First-principles data

zirconium chloride (ZrCl$_{4}$) (#13) / HSE03 / calculated bandgap energy 4.6 eV
ordered Cd$_{0.5}$Hg$_{0.5}$Se (#156), under biaxial strain of -4.5% in the (11-20) plane / PBE+D3 / min. optical phonon freq. at Γ (imag. as negative) 18.67 cm⁻¹
La3Tl (Pm-3m) / r2SCAN / average volume per atom 33 Å³/atom [experiment: volume 33.75 Å³/atom (diffraction)]
zinc-blende cadmium(II) telluride (#216), uniaxial [111] strain of -1% / PBEsol / average volume per atom 34 Å³/atom [experiment: unstrained CdTe (F-43m): volume 34.01 Å³/atom (diffraction)]
HfVN2 (Imm2) / PBEsol / calculated bandgap energy 0.0 eV
Cs$_{6}$OBr$_{4}$ (#167), under biaxial strain of -1.5% in the (10-10) plane / PET-OMAD-S (machine-learned potential) / average volume per atom 41 Å³/atom
GaBPSb (#156), under biaxial strain of -0.8% in the (10-10) plane / LDA / strain energy per atom 1.833 meV atom⁻¹ / ⟨σ$_{∥}$⟩ (tension positive) -1.956 GPa
hafnium(IV) silicate (HfSiO$_{4}$) (#4) / HSE06@PBE / calculated lowest direct bandgap 6.416 eV
TiWTe$_{8}$ (#89), under biaxial strain of -2.4% in the (001) plane / MACE-MPA-0 (machine-learned potential) / average volume per atom 28 Å³/atom
Nb$_{2}$ZrSiO$_{8}$ (#25), fixed Nb$_{2}$ZrTiO$_{8}$ cell / PBEsol (remark: doubtful) / near-Fermi-level density of states (DOS, window half-width ≈ 0.4 eV) 0.451 states/eV per atom
AgIn$_{2}$Sn$_{2}$ (#139) / PET-OMAD-S (machine-learned potential) / c$_{44}$ 13.55 GPa
IrCo2Ni (P4/mmm) / PBE / min. optical phonon freq. at Γ (imag. as negative) 117.2 cm⁻¹
ordered Mg$_{0.5}$Zn$_{0.5}$O (#12), uniaxial [010] strain of +2% / rigid-ion Morse (force field) / average volume per atom 9 Å³/atom
K$_{2}$PbSnCl$_{6}$ (#123) / PBE / conduction-band effective mass 0.24 mₑ
NbZr$_{2}$O$_{6}$ (#164) / MACE-MPA-0 (machine-learned potential) / min. optical phonon freq. at Γ (imag. as negative) 89.52 cm⁻¹
IrNiSi2 (Pmn21) / SevenNet-0 (machine-learned potential) (remark: doubtful: it relaxed to a cell whose proportions differ from the given one's by over 8%) / average volume per atom 13 Å³/atom